Computed values

When the (112̄0) surface plane of CuPt-ordered In₀.₅Al₀.₅P (R3m) (4.0 Å film) is calculated with LDA, the electron affinity is 3.8 eV. When a neutral missing Cr atom in CrSi (P2₁3) (32-atom cell, Cr-rich) is calculated with GGA-PBEsol, the formation energy is 1.7 eV. We ran HSE06@PBE on a neutral missing O atom (site 3 of 4) in ordered Mg₀.₆₂₅Zn₀.₃₇₅O (P1̄) (32-atom cell) and found that its computed widest gap near the Fermi level is 2.494 eV and its computed gap between filled and empty levels is 2.494 eV. We ran GGA-PBE on the (001) surface plane of TiHf₂C₃ (Immm) (19.1 Å film) and found that its density of states within about 0.2 eV of the Fermi level is 0.242 states/eV per atom. We ran HSE on the (110) surface plane of zincblende CdS (12.4 Å film) and found that its computed band gap is 2.6 eV. As measured, bulk CdS (cubic, F-43m) has a band gap of 2.41 eV. When PtSi₄ (P4/nbm) is calculated with GGA-PBE, the lowest optical phonon at the zone centre (negative if imaginary) is 116.7 cm⁻¹. When AuPd (R3̄m) is calculated with GGA-PBEsol, the mean Fermi velocity is 5.053 10⁵ m/s. We ran GGA-PBEsol on Fe₆LiGe₄ (R3̄m) and found that its volume is 12 Å³ per atom. As measured, it has a volume of 13.13 Å³/atom (diffraction). When the (11-20) surface of Ge3SSeTe (P3m1) (4.0 Å film) is calculated with LDA, the electron affinity is 4.1 eV. When NiCuZn2 (P4/mmm) is calculated with revPBE, the density of states within about 0.2 eV of the Fermi level is 0.414 states/eV per atom and the mean Fermi velocity is 6.765 10⁵ m/s. We ran HSE on ordered In₀.₈Al₀.₂P₀.₆Sb₀.₄ (Cm) and found that its computed gap between filled and empty levels is 0.103 eV. We ran GGA-PBEsol on FeMgF₄ (Cmmm) and found that its largest spin moment on one atom is 3.668 μB. When a sheet of InGaSe2 (R3m) (1 layer) is calculated with r2SCAN+SOC (remark: doubtful), the electron affinity is 4.1 eV. We ran HSE06@PBE on the (100) surface of HfZrO4 (I-4m2) (4.0 Å film) and found that its electron affinity is 2.2 eV. We ran PBE0 on MnMgTe₂ (P4̄m2) and found that its largest spin moment on one atom is 4.471 μB. When a two-dimensional crystal of ordered Sc₂Se₀.₅S₂.₅ is calculated with LDA (remark: doubtful), the electron affinity is 5.6 eV. When the (110) surface plane of CuNi₂Co (Pmm2) (6.0 Å film) is calculated with MACE-MPA-0 (machine-learned potential), the surface energy is 1.8 J/m². We ran SCAN on a substitutional Br impurity at the Cl site (next to 2 Ti) in a sheet of TiZnO₂Cl₂ (1 in 8) (remark: doubtful: it includes the strain energy of another functional's geometry) and found that its substitution energy is 0.4 eV. When ReCsN₂F₂ (C2/c) is calculated with GGA-PBE (remark: doubtful: it includes the strain energy of another functional's geometry), the formation energy is -1.1 eV per atom. When a neutral missing Al atom (6-fold site) in Al₃Sc₂YN₆ (Cm) (24-atom cell) is calculated with r²SCAN, the net spin moment of the cell is 1 μB and the largest spin moment on one atom is 0.254 μB. We ran PBE+D3(BJ) on ordered PtS₀.₅Se₁.₅ (C2/m) and found that its volume is 19 Å³ per atom. We ran AM05 on a neutral Ti vacancy (site 2 of 3) in TiSiO4 (P2) (36-atom cell) and found that its net spin moment of the cell is 2 μB and its largest spin moment on one atom is 0.481 μB. We ran PET-MAD-S 1.6 (machine-learned potential) on the (110) surface plane of gamma-CuBr (F4̄3m) (3.9 Å film) and found that its surface energy is 0.1 J/m². We ran GGA-PBE on the (010) surface plane of GaSc₂N₃ (Immm) (4.5 Å film) and found that its computed smallest direct gap is 1.480 eV.